DFT results

We ran r2SCAN+U on orthorhombic Li₃Mg₂Ni₂RuO₈ in Cmm2 and found that its volume is 9 Å³/atom.
We ran DFT-r2SCAN on monoclinic La₂Ge₂AsN₅ in P2₁ (spin polarization neglected) and found that its volume is 16 Å³/atom.
When monoclinic tin vanadium fluoride (SnVF₄) in P2₁/c is calculated with r2SCAN+U+rVV10, the volume is 14 Å³/atom.
When Y2Cu5Bi in P4/mmm is calculated with DFT-r2SCAN, the volume is 18 Å³/atom.
We ran r2SCAN+U on monoclinic lanthanum magnesium nickel oxide (La₂MgNiO₅) in P2₁/m and found that its volume is 13 Å³/atom.
We ran DFT-r2SCAN on Ta2PtSn3 in Cmcm and found that its volume is 21 Å³/atom.
When triclinic TcAu₂Tl₅ intermetallic in P1̄ is calculated with DFT-r2SCAN, the volume is 26 Å³/atom.
When rhombohedral lanthanum oxide (La₂O₃) in R3̄c is calculated with DFT-r2SCAN, the volume is 18 Å³/atom. Measurements on La2O3 (Ia-3) find a volume of 18.62 Å³/atom (diffraction).
We ran DFT-r2SCAN on LuMgFe8B2 in P6/mmm and found that its volume is 13 Å³/atom.
We ran r2SCAN+rVV10 on triclinic scandium chromium tantalum oxide (ScCrTaO₇) in P1 and found that its volume is 13 Å³/atom.
When monoclinic ZnAl₂GeSe₆ in P2 is calculated with r2SCAN+rVV10, the volume is 25 Å³/atom.
We ran r2SCAN+rVV10 on Zr3O7 in C2/m and found that its volume is 12 Å³/atom.
When trigonal strontium manganese phosphide (SrMn₂P₂) in P3̄m1 is calculated with r2SCAN+rVV10, the volume is 21 Å³/atom.
When cubic Ta₆ReAu intermetallic in Pm3̄ is calculated with DFT-r2SCAN, the volume is 17 Å³/atom.
We ran DFT-r2SCAN on tetragonal Mn₂NiGa and found that its volume is 13 Å³/atom.
We ran DFT-r2SCAN on tetragonal aluminum titanium nitride (AlTi₂N₃) in I4/mmm and found that its volume is 9 Å³/atom.